crystal & space group & system & method & remark & calculated band gap [eV] & measured \\
\hline
tetragonal AuMn$_{2}$Ge & P4/mmm & - & HSE03 & - & 0.00 & - \\
Heusler Co$_{2}$MnGe & - & under an applied pressure of 10 GPa & HISS & - & 0.00 & Co2MnGe (L21 Heusler, Fm-3m) at ambient pressure: band gap = 0 eV (metallic, no gap) \\
monoclinic GdSrO$_{4}$ & Cm & fixed SrLaO$_{4}$ cell & HSE & doubtful: the cells may be in different spin or electronic states, so their differences needn't come from the stated change & 2.15 & - \\
hexagonal ScCaS$_{2}$ & P6$_{3}$/mmc & fixed CaYS$_{2}$ cell & HSE & - & 0.00 & - \\
tetragonal GaZnTiTa & I$\bar{4}$m2 & fixed ZrTiZnGa cell & r²SCAN & - & 0.00 & - \\
tetragonal Mo$_{2}$CaO$_{4}$ & I4$_{1}$/amd & +3.6% strain along [100], no Poisson relaxation & r2SCANh & - & 1.98 & - \\
tetragonal CdBeRb$_{2}$As$_{2}$ & P$\bar{4}$m2 & - & LDA (VWN) & - & 0.26 & - \\
monoclinic CaSi$_{2}$O$_{5}$ & - & - & r2SCANh & - & 6.77 & - \\
beta-Si$_{3}$N$_{4}$ & - & under an applied pressure of 9 GPa & DD-RSH-CAM & - & 7.14 & Si3N4 (amorphous) at ambient pressure: band gap = 5.0 eV (stoichiometric) \\
monoclinic ordered SrLuCuSe$_{1.5}$S$_{1.5}$ & Cm & - & r2SCAN+SOC & - & 1.40 & - \\
Rh2GeSb & Pmc21 & - & HSE & - & 0.00 & - \\
W4SeTe7 & Cm & - & HSE12s & - & 1.12 & - \\
trigonal Al$_{2}$InScO$_{6}$ & P$\bar{3}$m1 & under an applied pressure of 8 GPa & GGA-PBEsol & - & 3.22 & - \\
cubic ScOF & F$\bar{4}$3m & - & HSE & - & 6.65 & - \\
monoclinic ordered CsK$_{0.5}$Rb$_{0.5}$AuP & Pm & - & r2SCAN+SOC & - & 1.17 & - \\
BaMnWO6 & P312 & -2% uniaxial strain along [11-20] & LAK & - & 2.48 & - \\